DFT results

compound; space group; case; functional; result; experimental value
Lu3H2Br4; P-3m1; -; r2SCAN+rVV10; "density 7.30 g/cm3; decomposition energy ΔEd (compound minus competing phases) 59 meV/atom; cohesive energy per atom 4.17 eV atom⁻¹; total density of states (TDOS) at EF 0.22 per eV per atom"; -
TlLaSe4; P4/nbm, no. 125; -; r²SCAN; calculated direct band gap 1.58 eV; -
D022-TiGa3; -; -; r2SCAN+rVV10; "density 6.98 g/cm3; decomposition energy ΔEd (compound minus competing phases) -42 meV/atom; cohesive energy per atom 3.92 eV atom⁻¹; total density of states (TDOS) at EF 0.32 per eV per atom"; -
NbMoO5(OH); Pc, no. 7; -; r²SCAN; static k value 28.4; -
Na3LuF6; Pm; -; r2SCAN+rVV10; ΔEf -3.51 eV atom⁻¹; -
calcium hydride iodide (CaHI); P4/nmm, no. 129; -; HSE06+D3; calculated Eg 3.91 eV; -
Pb2SnBr6; I4/mmm, no. 139; -; r2SCAN, of the electrons alone; "birefringence 0.004; index of refraction 2.317"; -
Hf2ZrSnN; Cmcm, no. 63; -; r²SCAN; magnetic moment 0.00 μB per atom; -
defect chalcopyrite zinc aluminum selenide; -; -; HSE; magnetic moment 0.00 μB per atom; -
rubidium metaarsenite (RbAsO2); I-4, no. 82; -; r²SCAN; ΔEf -1.62 eV atom⁻¹; -
BaPbS2; Pm, no. 6; -; r²SCAN; r2SCAN electronic dielectric constant 7.12; -
Tl3TaSe4; I-43m; -; an optimally tuned hybrid with spin-orbit coupling; calculated Eg 2.58 eV; -
KSrCeNbO6; F-43m; -; r2SCAN+rVV10; "density 5.12 g/cm3; decomposition energy ΔEd (compound minus competing phases) 85 meV/atom; cohesive energy per atom 6.23 eV atom⁻¹"; -
ScHfBeAl3; R-3m, no. 166; -; PBEsol with the coupling to phonons; electronic heat capacity coefficient γel 14.68 mJ/(mol K²); -
La3Te4; I-43d, no. 220; -; a learned potential, Reuss's bound at 300 K, on a structure that the potential relaxed and DFT didn't; Reuss bulk modulus at 300 K from a machine-learning interatomic potential 57.6 GPa; bulk modulus = 50 GPa (experimental value quoted in Table 1)
ArAs2; P63/mmc; -; r2SCAN+D4; "density 3.46 g/cm3; decomposition energy ΔEd (compound minus competing phases) 24 meV/atom"; -
PdTeI; P42/mmc, no. 131; -; r2SCAN+rVV10; "lowest plasma energy Ep over electric-field directions 1.25 eV; flat-surface solar absorptance 46 %; localized surface plasmon resonance quality factor −ε1/ε2 at 633 nm 0.00; R(633 nm) 56 %"; -
lithium hexafluorosilicate (Li2SiF6); P321, no. 150; -; r²SCAN; "rigidity modulus 31 GPa; Young's modulus (Y) 78 GPa"; -
Zr4P4S; I4/m; -; r2SCAN, for the best-conducting or the mean polarisation; lowest plasmon energy (best-conducting or mean polarization) 18.95 eV; -
Cs2Te3; Cmc21, no. 36; -; HSE; "calculated direct band gap 1.27 eV; calculated Eg^SOC 1.10 eV"; -
CaPb2TeO6; R-3, no. 148; -; G0W0@r2SCAN (with r2SCAN's spin-orbit coupling added); "calculated spin-orbit-corrected G0W0 minimum direct gap 4.54 eV; calculated G0W0+SOC direct–fundamental gap difference 0.00 eV"; -
NaI; Fm-3m; (210) surface; r2SCAN+rVV10; surface energy per unit area 0.27 J m⁻²; -
MgMnBr6; R3, no. 146; -; r2SCAN+rVV10; magnetic moment 0.38 μB per atom; -
RbCo2P2; I4/mmm, no. 139; -; r²SCAN; "lowest principal resistivity ρ_min at 300 K (phonon scattering only) 12.49 micro-ohm cm; ρ_max/ρ_min over crystal directions 19.64; phonon-limited resistivity at 77 K from the Ziman formula (r2SCAN) 1.87 micro-ohm cm; temperature coefficient of the phonon-limited resistivity at 300 K in r2SCAN 0.401 % per K; Drude mean free time of electrons at 300 K from the r2SCAN functional 25.4 fs; Drude plasma frequency calculated with r2SCAN 3.25 eV"; -